Calculated properties

Compound, Space group, Case, lab value, Functional, Result
rhombohedral HfNbC, R3m, on the lattice of TiNbC, -, DFT-LDA, density of states within about 0.2 eV of the Fermi level 0.639 states/eV per atom; mean Fermi velocity 3.902 10⁵ m/s
Rh4Ni, I4/m, -, -, HSE03, density of states within about 0.2 eV of the Fermi level 1.110 states/eV per atom
rhombohedral MnS₂, R3̄m, -, "MnS2 (pyrite, Pa-3): ordered moment = 5 μB (for Mn)", vdW-DF-cx, density of states within about 0.2 eV of the Fermi level 0.485 states/eV per atom; mean Fermi velocity 2.632 10⁵ m/s; spin polarisation near the Fermi level -9.61 %; largest spin moment on one atom 2.739 μB
tetragonal Sn₂PbSi, I4̄2d, "+2% uniaxial strain along [110], other dimensions held", -, r2SCAN+SOC, density of states within about 0.2 eV of the Fermi level 0.065 states/eV per atom
PdNi2Ge4, R-3m, +3% biaxial strain in the (0001) plane, -, r2SCAN meta-GGA, "density of states within about 0.2 eV of the Fermi level 0.331 states/eV per atom; energy relative to the unstrained cell 21.38 meV/atom; mean in-plane stress, positive in tension 7.112 GPa"
MnTe2, P-3m1, -, "MnTe2 (pyrite, Pa-3): ordered moment = 5 μB (for Mn)", DFT-LDA, density of states within about 0.2 eV of the Fermi level 0.774 states/eV per atom; mean Fermi velocity 3.215 10⁵ m/s; spin polarisation near the Fermi level -51.08 %; largest spin moment on one atom 2.259 μB; shear modulus (Hill average) 19.71 GPa; Young's modulus (Hill average) 51.53 GPa
TaNbPd4, Pmmm, -, -, r2SCAN meta-GGA, "density of states within about 0.2 eV of the Fermi level 0.598 states/eV per atom; Drude plasma energy (mean over directions) 5.564 eV; resistivity times mean free path, ρλ (mean over directions) 9.377 10⁻¹⁶ Ω m²"
trigonal CV₂, P3̄m1, "+2.4% uniaxial strain along [11-20], other dimensions held", -, DFT (PBEsol), "density of states within about 0.2 eV of the Fermi level 0.564 states/eV per atom; mean Fermi velocity 2.114 10⁵ m/s; energy relative to the unstrained cell 8.498 meV/atom; uniaxial stress, positive in tension 10.40 GPa"
ScHfSn, P4/nmm, -, -, DFT-LDA, density of states within about 0.2 eV of the Fermi level 0.700 states/eV per atom
Heusler NbCo2Al, Fm-3m, -, ordered moment = 0.67 μB (for Co), WC, density of states within about 0.2 eV of the Fermi level 0.370 states/eV per atom; mean Fermi velocity 3.015 10⁵ m/s; spin polarisation near the Fermi level 48.16 %; largest spin moment on one atom 0.941 μB
tetragonal ScZrLiZn, P4mm, -, -, TM, density of states within about 0.2 eV of the Fermi level 1.030 states/eV per atom; mean Fermi velocity 1.616 10⁵ m/s
orthorhombic Ba₃La, Cmmm, -, -, r2SCAN meta-GGA, "density of states within about 0.2 eV of the Fermi level 1.380 states/eV per atom; Drude plasma energy (mean over directions) 2.502 eV; resistivity times mean free path, ρλ (mean over directions) 28.14 10⁻¹⁶ Ω m²"
Sn6PbSi3, R3m, -, -, DFT-LDA, density of states within about 0.2 eV of the Fermi level 0.181 states/eV per atom
rhombohedral AlB₄As₅, R3m, -, -, PBEsol+D4, density of states within about 0.2 eV of the Fermi level 0.114 states/eV per atom
HfFe5, F-43m, at 2.5 GPa, -, r2SCAN meta-GGA, density of states within about 0.2 eV of the Fermi level 0.368 states/eV per atom; spin polarisation near the Fermi level -29.55 %; largest spin moment on one atom 3.029 μB
tetragonal MgRhCu₂, I4̄m2, on the lattice of MgAgCu2, -, rSCAN, density of states within about 0.2 eV of the Fermi level 0.542 states/eV per atom; mean Fermi velocity 4.643 10⁵ m/s